DFT results

When zinc-blende BeS (F4̄3m) is calculated with DFT-PBEsol, the volume is 14.2 Å³ per atom.

We ran DFT (LDA) on orthorhombic Sr₃CaZn₂N₄ (Amm2) and found that its volume is 17.3 Å³ per atom.

We ran DFT (LDA) on tetragonal YGaN₂ (P4̄m2) and found that its volume is 14.2 Å³ per atom.

When rock-salt NaF (Fm-3m) (-1% uniaxial strain along [110]) is calculated with PET-OMat-S+D3(BJ) (machine-learned potential), the volume is 12.3 Å³ per atom. In the lab, unstrained NaF (Fm-3m) shows a volume of 12.49 Å³/atom (341 K, diffraction).